DFT results

Compound & Symmetry & System & Functional & Remark & Result & measured \\
\hline
VTaO4 & I-4m2 & -3% biaxial strain in the (110) plane & PBEsol & - & electronic density of states near the Fermi level (within about 0.2 eV) 0.547 states/eV per atom; spin polarization near the Fermi level 91.36 %; maximum site-projected spin moment 1.720 μ_B; energy difference ΔE with respect to the unstrained lattice 12.65 meV/atom; half-trace of the in-plane stress tensor (compression negative) -5.071 GPa & - \\
ordered Sc$_{0.875}$In$_{0.125}$N & C2/m & - & PBE & - & calculated minimum direct energy gap 0.444 eV & - \\
NiCoSi$_{2}$ & P4mm & lattice parameters set to PtNiSi$_{2}$ values & PBEsol & - & electronic density of states near the Fermi level (within about 0.2 eV) 0.557 states/eV per atom; average band velocity magnitude at E$_{F}$ 3.009 10⁵ m/s & - \\
CaCd2P2 & P-3m1 & +0.8% uniaxial strain along [11-20] & HSE06@PBE & - & calculated VBM–CBM gap 1.65 eV & unstrained CaCd2P2 (P-3m1): band gap = 1.58 eV (powder, photoluminescence) \\
NdGeSi & Imma & -3% isotropic strain within the (001) plane & PBE & - & longest Si–neighbour distance in the first coordination sphere 2.498 Å; strain along the (001) plane normal 4.005 % & - \\
BeAuSb & P6$_{3}$mc & - & PET-MAD-S 1.6 (machine-learned potential) & - & min. optical phonon freq. at Γ (imag. as negative) 29.16 cm-1 & - \\
ordered Mg$_{0.25}$Cd$_{0.25}$Zn$_{0.5}$S & P3m1 & -1% isotropic strain within the (0001) plane & PBEsol & - & min. optical phonon freq. at Γ (imag. as negative) 41.01 cm-1; one-third of the trace of the high-frequency dielectric tensor 5.630; mean long-wavelength refractive index 2.373 & - \\
ordered Ba$_{0.5}$Ca$_{0.5}$HfO$_{3}$ & I4mm & - & LDA & - & formation energy per atom -3.63 eV/atom & - \\
PdReTe4 & P-3m1 & at 1.5 GPa & LDA & - & electronic density of states near the Fermi level (within about 0.2 eV) 0.892 states/eV per atom & - \\
simple cubic tin & - & - & PBEsol & - & stiffness matrix element C44 4.11 GPa; Poisson's ratio (Hill) 0.376 & Sn (I41/amd): Poisson's ratio = 0.342 \\
MgZn2O3 & I-4m2 & -2.4% biaxial strain in the (001) plane & rigid-ion Morse (force field) & - & energy difference ΔE with respect to the unstrained lattice 3.591 meV/atom; half-trace of the in-plane stress tensor (compression negative) -2.148 GPa & - \\
CSiO4 & F-43m & - & PBE+rVV10L & - & atomic volume 13.5 Å³ per atom & - \\
GaScYN$_{3}$ & P3m1 & - & PBEsol & - & formation energy per atom -1.30 eV/atom & - \\
ordered Ge$_{0.25}$Si$_{0.75}$ & Pmc2$_{1}$ & [001]–[100] shear strain: +2.25% & PET-MAD-S 1.6 (machine-learned potential) & without LO-TO splitting & highest-frequency Γ mode without LO–TO splitting 489 cm-1 & Ge0.25Si0.75 (diamond-type random alloy, Fd-3m): highest zone-centre phonon = 502 cm⁻¹ (film, 300 K, Raman scattering) \\
ordered Ta$_{0.5}$Nb$_{0.5}$W & P2/m & - & MACE-MPA-0 (machine-learned potential) & without LO-TO splitting & highest-frequency Γ mode without LO–TO splitting 224 cm-1 & - \\
Pt$_{2}$SnS$_{2}$Te$_{3}$Se & - & 2D sheet, uniaxially strained by +1.2% along a shortest lattice vector & PBE0@PBE & - & calculated VBM–CBM gap 2.37 eV & - \\
Mn$_{2}$PCl & P4mm & - & rev-vdW-DF2 & - & net magnetization 0.00 Bohr magnetons per atom & - \\
ordered Hf$_{0.5}$Zr$_{0.5}$N & C2/m & - & WC & doubtful: it includes the strain energy of another functional's geometry & formation energy per atom -1.87 eV/atom & - \\
hcp cobalt & - & -1% isotropic strain within the (0001) plane & PBEsol & - & net magnetization 1.56 Bohr magnetons per atom & unstrained Co (hcp, P63/mmc): saturation moment per atom = 1.71 μB \\
half-Heusler LiMgBi & F-43m & - & revPBE & - & formation energy per atom -0.43 eV/atom & - \\
AgF$_{2}$H & R$\bar{3}$m & - & revTPSS & - & atomic volume 14.2 Å³ per atom & - \\
MnCoPt6 & P4mm & +1.5% uniaxial strain along [100] & PBEsol & - & c lattice constant 7.673 Å; density ρ 18.56 g/cm3; mean nearest-neighbour (NN) spacing 2.699 Å; shortest bond length from Co to its first coordination sphere 2.677 Å; longest Co–neighbour distance in the first coordination sphere 2.743 Å; avg. transverse strain ε$_{T}$ -0.511 % & - \\
ordered In$_{0.4}$Ga$_{0.2}$Al$_{0.4}$P & Cm & - & GLLB-SC & - & calculated VBM–CBM gap 2.68 eV & - \\
InCuAg & I4mm & - & r²SCAN & - & atomic volume 16.9 Å³ per atom & - \\